Computed values

magnesium tantalate (P4$_2$/mnm) by HSE06@PBE -> calculated energy band gap 4.71 eV; vs measured: optical gap = 4.28 eV (at an unstated temperature, from the absorption edge in transmission, on a single crystal)